Computed values

* Y<sub>2</sub>Ga<sub>2</sub>Sn<sub>2</sub>N in I4/mmm, No. 139: PET-MAD-S 1.6 (machine-learned potential) atomic volume 21.1 Å³/atom
* C<sub>16</sub>H<sub>12</sub>O<sub>2</sub> in P2<sub>1</sub>/c, No. 14: HSE06+D3 atomic volume 9.7 Å³/atom; vs experiment: volume = 9.68 Å³/atom (296 K, diffraction)
* BaIrRh2In4 in R-3m, +1.5% biaxial strain in the (11-20) plane: HSE06 hybrid DFT atomic volume 23.1 Å³/atom
* CoNi<sub>3</sub>Sn<sub>2</sub> in P-3m1, No. 164: PET-OMat-S (machine-learned potential) atomic volume 13.9 Å³/atom
* Nb<sub>2</sub>TiTa<sub>2</sub>C<sub>5</sub> in R3m, No. 160, 4 GPa: DFT (PBEsol) atomic volume 10.7 Å³/atom
* Mg4SiGeO8 in F-43m, -1.5% biaxial strain in the (001) plane: PET-OMAD-S (machine-learned potential) atomic volume 9.6 Å³/atom
* PbSeS in P4/mbm, No. 127: mBEEF atomic volume 25.9 Å³/atom
* IrGe in Pnma, No. 62: PET-OMAD-S (machine-learned potential) atomic volume 15.4 Å³/atom; vs experiment: volume = 15.37 Å³/atom (diffraction)
* TiMoInC in P6<sub>3</sub>mc, No. 186: r2SCAN+rVV10 atomic volume 14.5 Å³/atom
* TaNb3C4 in P21/m, at 3 GPa: MACE-MPA-0 (machine-learned potential) atomic volume 11.3 Å³/atom
* MgCu<sub>4</sub>Sn in F-43m, No. 216: DFT (PBEsol) atomic volume 14.1 Å³/atom
* Na2UO4 in I4/mmm: r2SCAN meta-GGA atomic volume 15.6 Å³/atom; vs experiment: Na2UO4 (Pccn): volume = 14.49 Å³/atom (diffraction)